* HfInLiPd in F-43m: r2SCAN direction-averaged hole mass mh (harmonic mean) 0.502 m0
* Al4Nb5TiW2 in I4mm, +1.2% shear deformation between [110] and [001]: PBEsol (remark: without LO-TO splitting) highest phonon wavenumber at q = 0 (without LO–TO splitting) 334 cm^-1
* Cl6Na2SnSr in R3: PBEsol+D3 (remark: doubtful: it relaxed to a cell whose proportions differ from the given one's by over 8%; without LO-TO splitting) highest phonon wavenumber at q = 0 (without LO–TO splitting) 227 cm^-1
* Al3As4Ga5Sb4 in Amm2: LDA (remark: doubtful: the gap is so narrow that the bands may be crossed or inverted) theoretical band gap 0.11 eV
* Co3Mo in Pmmn: PBEsol lowest zone-center optical phonon frequency (negative if imaginary) 149.9 cm^-1
* NaPRb2 in P63/mmc, -1.5% biaxial strain parallel to (0001): PET-OMAD-S (machine-learned potential) energy difference ΔE with respect to the unstrained lattice 1.570 meV per atom, average in-plane stress (tensile positive) -0.509 GPa
* O2S2Sb4SeTe in Cm, under uniaxial strain of +2% in the [010] direction: r2SCAN+D3(BJ) (remark: without LO-TO splitting) highest phonon wavenumber at q = 0 (without LO–TO splitting) 587 cm^-1
* Sr6Ir3Zn2Cd in Cm: r2SCAN cell volume per atom 33.8 Å³/atom
* CoAuBi3 in P21/m, +1% biaxial strain in the (001) plane: r2SCAN (remark: without LO-TO splitting) highest phonon wavenumber at q = 0 (without LO–TO splitting) 226 cm^-1
* AsIn2P in P3m1, -2.4% biaxial strain parallel to (0001): GFN1-xTB (tight binding) cell volume per atom 26.5 Å³/atom
* La2PtSn3 in Imm2: PBEsol lowest zone-center optical phonon frequency (negative if imaginary) -53.77 cm^-1
* AgPbS2SeY in Cmcm, with the lattice vectors of BaYAgS2Se: PBEsol lowest zone-center optical phonon frequency (negative if imaginary) -47.86 cm^-1
* CrB-type YGe in Cmcm, -3.6% uniaxial strain along [100], other dimensions held: PBEsol (remark: doubtful) energy difference ΔE with respect to the unstrained lattice 15.30 meV per atom
* HPRbSc in P63mc: PET-OMAD-S+D3(BJ) (machine-learned potential) elastic stiffness coefficient c44 18.67 GPa, νH 0.330, vL (polycrystal) 4.275 km/s, polycrystalline transverse sound velocity 2.152 km/s, Debye temperature ΘD from the average sound velocity 249.0 K
* AlMgRh2 in P4/mmm: MACE-MPA-0 (machine-learned potential) cell volume per atom 14.4 Å³/atom
* AlCaZn3 in I4mm, with the lattice vectors of SrZn3Al: optB88-vdW density of states within about 0.2 eV of the Fermi energy 0.446 states/eV per atom
* AsIn3PSb in P3m1: PBEsol (remark: without LO-TO splitting) highest phonon wavenumber at q = 0 (without LO–TO splitting) 305 cm^-1
* AlCu5 in Cmmm: r2SCAN (remark: without LO-TO splitting) highest phonon wavenumber at q = 0 (without LO–TO splitting) 303 cm^-1
* N3NbTiZr in P3m1: PBEsol lowest zone-center optical phonon frequency (negative if imaginary) 152.1 cm^-1
* HfSnO4 in Cmmm: mBJ theoretical smallest direct gap 3.965 eV
* CoMg4NiSc4 in Cmmm: PBEsol ΔHf -0.21 eV atom⁻¹
* Bi2S3Sb2Te3 in R-3m, +4.5% shear deformation between [1-100] and [0001]: LDA energy difference ΔE with respect to the unstrained lattice 6.509 meV per atom, shear stress τ 1.697 GPa
* Sn5Pb4Si3 in P3m1: r2SCAN+rVV10 (remark: doubtful: it includes the strain energy of another functional's geometry) ΔHf 0.27 eV atom⁻¹
* 15R-zinc monosulfide, +3% biaxial strain parallel to (0001): r2SCAN+D4 cell volume per atom 20.2 Å³/atom [expt.: unstrained ZnS (15-layer polytype, R3m): volume = 19.85 Å³/atom (diffraction)]